YFeO3 (Pnma): theory against experiment

Volume. Calculations give 12.38 Å³/atom with r2SCAN+rVV10. Experiment gives 11.19 Å³/atom (diffraction).

Density. Calculations give 5.17 g/cm³ with r2SCAN+rVV10. Experiment gives 5.667 g/cm³ (perovskite, from unit-cell volume).

Band gap. Calculations give 1.23 eV with r2SCAN+rVV10. In the lab it is 2.6 eV (n-type) and 2.58 eV (indirect, n-type).